InGa4AlN6 [No. 156]
functional: r2SCAN
static permittivity: 10.2

SrCaIn4O8 [F-43m], on the lattice of SrCaSc4O8
functional: r2SCAN+D3(BJ)-ATM
static permittivity: 8.4

SrHfO3 [Cmcm], -1.5% biaxial strain in the (001) plane
functional: r2SCAN
static permittivity: 20.2
measured: unstrained SrHfO3 (Pnma): static permittivity = 31 (ceramic, at 1 MHz)

cubic perovskite barium zirconium oxide, shear strain of +4.5% between the [110] and [001] directions
functional: LDA
static permittivity: 73.7
measured: unstrained BaZrO3 (Pm-3m): static permittivity = 40 (ceramic, at 7 GHz)

Cs2Cd2BrCl5 [No. 8]
functional: r2SCAN
static permittivity: 7.7

CsLiI2 [No. 129], -3% uniaxial strain parallel to [001]
functional: PBEsol
static permittivity: 8.0

SrBi2ZrO6 [No. 146], under 4 GPa
functional: r2SCAN+D3(BJ)
static permittivity: 33.8

gallium orthotantalate [No. 65]
functional: SG4
static permittivity: 39.6

CsY2TlSe4 [P-6m2], +1% uniaxial strain along [0001], other dimensions held
functional: r2SCAN
static permittivity: 14.8

calcium monoaluminate [No. 11], [100] axis strained by +2.4%, remaining dimensions unchanged
functional: r2SCAN
static permittivity: 10.5

CdY2SiO6 [R-3]
functional: PBEsol
static permittivity: 17.4

calcium zirconium trioxide [No. 161]
functional: PBEsol
static permittivity: 22.5
measured: CaZrO3 (orthorhombic perovskite, Pnma): static permittivity = 30

rubidium hexafluorotantalate(V) [No. 225]
functional: r2SCAN
static permittivity: 3.4

Si2Se3O [C2]
functional: PBEsol
static permittivity: 8.0

LuTlSSe [No. 187]
functional: PBEsol
static permittivity: 23.4

NaAg3Cl3Br [P4/mmm]
functional: r2SCAN+D3(BJ)-ATM
static permittivity: 10.4

SiN2 [Pa-3]
functional: r2SCAN
static permittivity: 10.7

Be4S3O [P-43m]
functional: LDA
static permittivity: 8.3

MgGaAlSeSTe2 [P1], +1.5% biaxial strain in the (010) plane
functional: r2SCAN
static permittivity: 8.9

KSr2O6I [R-3]
functional: r2SCAN
static permittivity: 9.9

Rb2PdF6 [No. 164], under 5 GPa
functional: r2SCAN+D3(BJ)
static permittivity: 4.6

InGa3P4 [No. 156]
functional: r2SCAN+D3(BJ)
remark: doubtful
static permittivity: 11.4

Al2SnSe [No. 122]
functional: PBEsol
remark: doubtful
static permittivity: 16.6

In6WO12 [No. 148], (0001) biaxial strain, ε = -1.5%
functional: r2SCAN
static permittivity: 31.8

SrZn2F6 [C2/m], +2.4% biaxial strain in the (001) plane, other dimensions held
functional: PBEsol
static permittivity: 8.9

zinc blende gallium mononitride [No. 216], (110) biaxial strain, ε = +2.4%
functional: PBEsol
static permittivity: 11.3
measured: unstrained GaN (zincblende, F-43m): static permittivity = 9.3

Ca4GeS5 [I4]
functional: r2SCAN
static permittivity: 41.2

ScIn3AlN5 [No. 160]
functional: r2SCAN+D3(BJ)
remark: doubtful
static permittivity: 11.9

YZrTaO6 [No. 102]
functional: PBEsol
static permittivity: 35.0

Zn4Si3GeN8 [No. 1], under 3 GPa
functional: r2SCAN
static permittivity: 9.3

Cd4S3Se [Cm]
functional: r2SCAN
static permittivity: 9.2

Lu2Se3 [R-3c]
functional: PBEsol
static permittivity: 17.9